DFT results

Compound & Space group & System & experiment & Functional & Remark & Result \\
\hline
SnSiGeC & R3m & - & - & LAK & - & D(EF) 0.012 states/eV per atom \\
SnGe & C2/m & - & - & revTPSS & - & D(EF) 0.464 states/eV per atom \\
Heusler MgNi2In & Fm-3m & -0.75% biaxial strain in the (001) plane & - & DFT-PBEsol & - & D(EF) 0.600 states/eV per atom; mean Fermi speed 5.876 10⁵ m/s \\
BaSnO2Se & P4/mmm & - & - & PBE+D3(BJ) & - & D(EF) 0.205 states/eV per atom \\
SrHfBi2Sb4 & P4/mmm & at a pressure of 1 GPa & - & DFT-PBE & doubtful: the k-mesh, or the interpolation on it, may be too coarse & D(EF) 0.720 states/eV per atom \\
YNb & Pm-3m & - & - & DFT-PBEsol & doubtful & D(EF) 1.944 states/eV per atom \\
Re2S3Se & P3m1 & - & - & DFT (LDA) & - & D(EF) 0.919 states/eV per atom; largest atomic spin magnetic moment 0.000 μ_B \\
Sr2ZrNbO6 & P4/mmm & - & - & optB86b-vdW+U & - & D(EF) 0.258 states/eV per atom \\
CsK4 & C2/m & using the CsRb4 cell parameters & - & DFT-r2SCAN & doubtful & D(EF) 0.754 states/eV per atom \\
Zr4In2BO & P-3m1 & using the Ti4In2BO cell parameters & - & DFT-r2SCAN & - & D(EF) 0.466 states/eV per atom \\
TiZrGe & Cmcm & - & - & DFT-PBEsol & - & D(EF) 1.216 states/eV per atom \\
Fe4GeSi3 & R3 & +1% biaxial strain in the (0001) plane & - & DFT-PBE & - & D(EF) 0.874 states/eV per atom; spin polarisation of the electronic states near the Fermi level -58.68 %; largest atomic spin magnetic moment 1.066 μ_B; strain energy 2.439 meV/atom; avg. in-plane stress (+ = tension) 3.612 GPa \\
PbSiGe2 & P3m1 & - & - & DFT (LDA) & - & D(EF) 0.235 states/eV per atom; mean Fermi speed 4.357 10⁵ m/s \\
fcc Ni & - & - & shear modulus 85.8 GPa, Young's modulus 207 GPa, C11 250 GPa (rounded values) & DFT-PBE & - & D(EF) 1.736 states/eV per atom; mean Fermi speed 2.783 10⁵ m/s; spin polarisation of the electronic states near the Fermi level -80.55 %; Hill shear modulus 93.59 GPa; E_VRH 242.3 GPa; c11 273.5 GPa \\
Sb & Pm-3m & - & Sb (R-3m): shear modulus 19.61 GPa (polycrystal, 298 K), Young's modulus 78 GPa (293 K) & DFT-PBEsol & - & D(EF) 0.468 states/eV per atom; mean Fermi speed 16.29 10⁵ m/s; Hill shear modulus 23.73 GPa; E_VRH 63.47 GPa; c11 158.6 GPa; c12 18.09 GPa \\
Mn2AsBr & P3m1 & using the Mn2PBr cell parameters & - & DFT (LDA) & - & D(EF) 0.941 states/eV per atom; mean Fermi speed 1.895 10⁵ m/s; spin polarisation of the electronic states near the Fermi level 66.16 %; largest atomic spin magnetic moment 1.048 μ_B \\
PtNiCu2 & C2/m & at 3 GPa & - & WC & - & D(EF) 0.581 states/eV per atom; mean Fermi speed 4.630 10⁵ m/s \\
SrHfC4 & C2/m & - & - & DFT-PBEsol & - & D(EF) 0.251 states/eV per atom; Hill shear modulus 50.56 GPa; E_VRH 132.1 GPa \\
Cd3S2Se & P-3m1 & +0.5% equibiaxial strain in (10-10) & - & DFT-PBEsol & - & D(EF) 0.114 states/eV per atom; strain energy 0.411 meV/atom; avg. in-plane stress (+ = tension) 0.618 GPa \\
C15 TiCo2 & Fd-3m & +1.5% uniaxial strain along [001] & - & DFT-PBEsol & - & D(EF) 1.469 states/eV per atom; strain energy 1.830 meV/atom; uniaxial stress (tension positive) 3.784 GPa \\
TiSi2 & Fm-3m & - & - & WC & - & D(EF) 1.268 states/eV per atom; mean Fermi speed 3.138 10⁵ m/s \\
MgCrO2 & R-3m & - & - & DFT (LDA) & not the ground state & D(EF) 0.394 states/eV per atom; mean Fermi speed 3.097 10⁵ m/s; spin polarisation of the electronic states near the Fermi level -45.39 %; largest atomic spin magnetic moment 1.961 μ_B \\
GaAlNP & Pmm2 & +1% axial strain in the [100] direction & - & DFT-PBE & - & D(EF) 0.017 states/eV per atom; strain energy 0.847 meV/atom; uniaxial stress (tension positive) 1.830 GPa \\
PtZnGe2 & P-3m1 & - & - & DFT-r2SCAN & - & D(EF) 0.392 states/eV per atom; mean Fermi speed 8.546 10⁵ m/s \\